DFT (PBEsol) predicts that thortveitite-type Mg2As2O7 (uniaxial strain ε = +1% along [010]) has a calculated band gap of 3.17 eV. r2SCAN meta-GGA gives the hafnium titanium palladium phosphide Hf2TiPd4P4 (Pm, No. 6) (uniaxial strain ε = -1.5% along [001]) a calculated band gap of 0.00 eV. HSE06 hybrid DFT predicts that the lanthanum nickel aluminum silicide La2Ni4AlSi3 (P-4m2, No. 115) has a calculated band gap of 0.00 eV. Experimentally, unstrained CdTe (F-43m) has a band gap of 1.45 eV (bulk). HSE06 hybrid DFT predicts that cinnabar-type CdTe (+2.4% shear, axes [11-20] and [0001]) (remark: doubtful) has a calculated band gap of 0.86 eV. rev-vdW-DF2 gives BClBrI (P21/m, No. 11) ((010)-plane biaxial strain: -1%) a calculated band gap of 3.04 eV. When unstrained Sc2O3 (cubic, Ia-3) is measured, the band gap is 6.0 eV. DFT (PBEsol) predicts that Sc2O3 (Pbcn) (on the lattice of In2O3) has a calculated band gap of 3.42 eV. Experimentally, SnS0.25Se0.75 (alloy, Pnma) has a band gap of 0.99 eV (77 K). HSE06 hybrid DFT predicts that ordered SnS0.25Se0.75 (Cmmm, No. 65) has a calculated band gap of 0.00 eV. r2SCAN meta-GGA gives LaPtGeSi (Cmcm) a calculated band gap of 0.00 eV. HSE06 hybrid DFT predicts that PtNi7 (P-6m2) (+2.4% biaxial strain in the (0001) plane) has a calculated band gap of 0.00 eV. HSE06 hybrid DFT predicts that the lead zinc oxide PbZn2O3 (Immm, No. 71) has a calculated band gap of 2.74 eV. HSE06 hybrid DFT predicts that BiKSTe (R3m, No. 160) has a calculated band gap of 2.03 eV. r2SCANh predicts that SO2 (Aea2, No. 41) has a calculated band gap of 3.77 eV.